Simulation summary

crystal & symmetry & experiment & method & bulk modulus [GPa] \\
\hline
F₆Hg₂OSb & Fd-3m, no. 227 & - & r²SCAN+rVV10 & 64 \\
Cd₂In₄MnPb₂ & C2/m, no. 12 & - & DFT (r2SCAN) & 45 \\
As₃Lu₃TeZn & I-43m, no. 217 & - & DFT (r2SCAN) & 56 \\
Ge₂O₆Sn & P4₂/mnm, no. 136 & - & DFT (r2SCAN) & 234 \\
Gd2Si3O9 & P63/mcm & - & DFT (r2SCAN) & 135 \\
skutterudite Ir₂S₃Sn₃ & - & - & r²SCAN+rVV10 & 118 \\
BiCu₃La₃Sb₃ & C2, no. 5 & - & DFT (r2SCAN) & 72 \\
AlCuO₄Si & R3, no. 146 & - & r²SCAN+U & 129 \\
MoSi₂ & Cccm, no. 66 & MoSi2 (tetragonal, I4/mmm): bulk modulus 191.8 GPa (sample density 5.991 g/cm3, about 96% dense) & DFT (r2SCAN) & 221 \\
Au₂In₃ & P-3m1, no. 164 & - & DFT (r2SCAN) & 63 \\
LaC2 & Immm & LaC2 (tetragonal CaC2-type, I4/mmm): bulk modulus 76.3 GPa (300 K, synchrotron powder XRD in diamond anvil cell) & DFT (r2SCAN) & 97 \\
B₄NNaO₂Sc₄ & P-3m1, no. 164 & - & DFT (r2SCAN) & 160 \\